Computed values

With optB88-vdW, we obtain for trigonal BaHfS3 in P3m1, #156 a volume per atom of 25.5 Å3/atom.
In the lab, RuAl (Pm-3m) shows a formation enthalpy of -124 kJ/mol (give or take 0.017, by direct synthesis calorimetry). With PBEsol, we obtain for RuAl in P213 an E_f of -0.45 eV/atom.
With PET-OMat-S (machine-learned potential), we obtain for rhombohedral CoNiRu2 in R-3m, #166 a lowest q = 0 optical phonon frequency ν_opt (minus sign if imaginary) of 95.88 cm^-1.
Calculations on Cu3Au-type Ag3Au with AM05 yield an E_f of -0.05 eV/atom.
Calculations on orthorhombic Cr2GeNd2S8 in Cmc2_1, #36 with PBE yield an E_f of -1.32 eV/atom.
Measurements on unstrained O2Ti (rutile, P42/mnm) find a band gap of 3.03 eV. With GFN1-xTB (tight binding), we obtain for rutile (O2Ti) ((110) in-plane biaxial strain of -1.2%) a calculated energy gap of 1.49 eV.
Calculations on tetragonal SSn3Te2 in I4/mmm, #139 with MACE-MPA-0 (machine-learned potential) yield a VRH shear modulus G of 19.80 GPa, a VRH-averaged elastic modulus E of 51.20 GPa, an elastic stiffness c11 of 67.63 GPa, an elastic stiffness c12 of 42.39 GPa, an elastic stiffness c13 of 14.35 GPa and an elastic stiffness c33 of 93.48 GPa.
Calculations on cubic BaO3Ta in Pm-3m, #221 with PBEsol yield a lattice parameter along the a axis of 4.080 Å, a calculated density of 8.952 g/cm3 and a mean nearest-neighbor separation of 2.209 Å.